Calculated properties

At the HSE06 hybrid DFT level, Dy3Ga5O12 in Ia-3d (remark: 4f levels left out) shows a calculated minimum vertical gap between the valence and conduction bands of 5.29 eV.

At the DFT-LDA level, RbSb in P2_12_12_1 shows a ΔE_f of -0.5 eV atom⁻¹. In experiments on it, the formation enthalpy is -100 kJ/mol (298.15 K, National Bureau of Standards selected value).

According to HSEsol, ε-FeSi in P213 has a volume of 11 Å^3/atom.

According to GGA-PBE, Fe2CoGa in F-43m has a ΔE_f of -0.1 eV atom⁻¹.

At the G0W0 and the Bethe-Salpeter equation, for the lowest exciton, which may be dark or indirect level, cesium sodium bismuth chloride in Fm-3m (structure relaxed with r2SCAN+rVV10) (remark: estimated for the indirect exciton, with the direct one at 5.34 eV) shows a calculated optical gap of 5.13 eV. Experimentally, it has an optical gap of 3.42 eV (UV-vis absorption).

According to r2SCANh, cubic magnesium silicide (with r2SCAN cell and atomic positions) has a calculated electronic band gap of 0.8 eV. Experimentally, it has a band gap of 0.79 eV.

According to rev-vdW-DF2, Cs2HfF6 in P-3m1 has a ΔE_f of -3.6 eV atom⁻¹.

According to optB88-vdW, Heusler Co2TiSi has a volume of 12 Å^3/atom.